Simulation summary

calcium beryllium phosphide (CaBe$_2$P$_2$) (#164) by TPSS → calculated band gap E$_g$ 0.83 eV
ordered Ba$_{0.25}$Ca$_{0.75}$S (#65) by HSE06 → calculated smallest direct gap 3.209 eV
palladium tin selenide (Pd$_5$SnSe$_2$) (#139), -3% equibiaxial strain in (001) by r²SCAN+D3(BJ) → a-axis length 3.860 Å, lattice parameter c 18.61 Å, theoretical density 9.685 g/cm3, mean nearest-neighbour distance 2.549 Å, shortest Pd–neighbor distance in the first coordination shell 2.489 Å, longest Pd bond length in the first coordination shell 2.822 Å
AlGaNP (#156) by B3PW91 → calculated band gap E$_g$ 0.45 eV
lutetium scandium indium nitride (LuScIn$_2$N$_4$) (#65) by TM (remark: doubtful: the gap is so narrow that the bands may be inverted) → directionally averaged hole effective mass (harmonic mean) 0.511 mₑ
Mg6GeO8 (Fm-3m) by r2SCAN → average electron effective mass 0.37 mₑ
Ta$_5$Co intermetallic (#12) by PBEsol+DMFT → max. long-lived d moment (PM state) 0.281 μ_B, highest instantaneous on-site magnetic moment of the d electrons 1.511 μ_B, quasiparticle mass enhancement 1.133
indium sulfide (InS) (#58) by r2SCAN → mean atomic volume 24.9 Å3/atom [experiment: volume 23.29 Å³/atom (diffraction)]
CaMgGe (F-43m), on the lattice of CaMgSi by HSE06 → calculated smallest direct gap 1.728 eV
Ti$_2$MoSn intermetallic (#40) by MACE-MPA-0 (machine-learned potential) (remark: without LO-TO splitting) → top zone-centre optical mode 294 cm⁻¹
Ga$_2$InNSb$_2$ (#8) by r2SCAN → theoretical density 6.056 g/cm3, mean nearest-neighbour distance 2.254 Å, a-axis length 13.52 Å, b-axis length 3.970 Å, lattice parameter c 5.728 Å, lattice angle β of the conventional cell 114.1 degrees
ordered Zr$_{0.5}$Ti$_{0.5}$ (#164), 4/4 superlattice by PBEsol → theoretical density 5.903 g/cm3, mean nearest-neighbour distance 2.917 Å, a-axis length 3.038 Å, lattice parameter c 19.59 Å, avg. distance from Ti to its 12 NNs 2.952 Å, avg. distance from Zr to its 12 NNs 3.100 Å